CHF₃ (No. 173), under an applied pressure of 8 GPa by LDA => mean atomic volume 8 Å³/atom
LuAgO₂ (No. 194), [0001]–[11̄00] shear strain: +1.12% by PBEsol (remark: doubtful) => mh* (harmonic average over directions) 1.255 m_e
Ni₁₂AlAgCu₂ (No. 2), +1.5% isotropic strain within the (010) plane by r2SCAN => longest Ag bond length in the first coordination shell 2.588 angstrom, relative change in the (010) interplanar spacing -1.664 %
BaAg₂C₂O₆ (No. 147) by DD-r²SCANH => calculated minimum direct energy gap 6.238 eV
La₂Zn₆SiGe (No. 38) by r2SCAN => density of states within about 0.2 eV of the Fermi energy 0.244 states/eV per atom
D0a Cu₃Ti by BEEF-vdW => density of states within about 0.2 eV of the Fermi energy 0.731 states/eV per atom
BS (No. 42), using the BSe cell parameters by rev-vdW-DF2 => calculated minimum direct energy gap 2.581 eV
MgZr₃Ir₂NiIn₂ (No. 38) by r²SCAN+rVV10 => formation energy -0.6 eV atom⁻¹
Hf₄NbCrN₆ (No. 38) by PBEsol => density of states within about 0.4 eV of the Fermi energy 0.402 states/eV per atom, VRH shear modulus G 138.5 GPa, Young's modulus (Voigt–Reuss–Hill average) 351.1 GPa, ν_VRH 0.267, longitudinal sound speed in the polycrystalline material 6.058 km/s, aggregate shear-wave velocity VS 3.415 km/s
SrCa₃Ir₂Ag₂N₂ (No. 65) by r2SCAN => ρ 6.941 g cm⁻³, ⟨dNN⟩ 2.396 angstrom
UIrGa5 (P4/mmm), +1.5% uniaxial strain along [100], other dimensions held by SevenNet-0 (machine-learned potential) (remark: without LO-TO splitting) => highest-frequency Γ mode without LO–TO splitting 216 cm⁻¹
Cu2CdO4 (I41/a) by r2SCAN => electron band mass 1.65 m_e
CdRuNi₂C (No. 123) by HSE06 => formation energy 0.0 eV atom⁻¹
B1 ZnO, uniaxial [001] strain of -1.5% by r2SCAN => mean atomic volume 10 Å³/atom; vs measured: unstrained ZnO (P63mc): volume 11.90 Å³/atom (293 K, diffraction)
La2S2Se (R-3m) by rev-vdW-DF2 => mh* (harmonic average over directions) 0.986 m_e, VRH shear modulus G 9.03 GPa, Young's modulus (Voigt–Reuss–Hill average) 24.51 GPa, second-order elastic constant C11 80.35 GPa, second-order elastic constant C12 30.01 GPa
SrPtTeO₆ (No. 149) by LDA => formation energy -1.8 eV atom⁻¹
Y₃PdIn₅ (No. 189) by HISS => mean atomic volume 24 Å³/atom
cubic perovskite BaNbO₃, biaxially strained by +2% in the (110) plane, cell otherwise fixed by rMS-RPBEl => calculated band gap 0.0 eV
ZrSnS₂Se₂ (No. 8), -1.5% isotropic strain within the (010) plane by PBEsol => energy relative to the unstrained structure 2.816 meV/atom, average in-plane normal stress (+ tensile, − compressive) -1.081 GPa
CoNi₂Se₄ (No. 12), biaxially strained by +1% in the (010) plane, cell otherwise fixed by PBEsol => density of states within about 0.2 eV of the Fermi energy 0.649 states/eV per atom, energy relative to the unstrained structure 2.264 meV/atom, average in-plane normal stress (+ tensile, − compressive) 2.373 GPa
Ba2InP2 (Cmc21), +1.5% biaxial strain in the (001) plane by SevenNet-0 (machine-learned potential) (remark: doubtful: it relaxed to a cell whose proportions differ from the given one's by over 8%) => mean atomic volume 33 Å³/atom
ordered SnSe₀.₅Te₀.₅, freestanding sheet, under an in-plane biaxial strain of +2% by PBEsol => calculated minimum direct energy gap 0.742 eV
Pb4HgSe2Te3 (I4mm) by r2SCAN => density of states within about 0.2 eV of the Fermi energy 0.358 states/eV per atom
gamma′-Ni₃Al (No. 221), uniaxial [111] strain of +0.8% by PBEsol => mean atomic volume 11 Å³/atom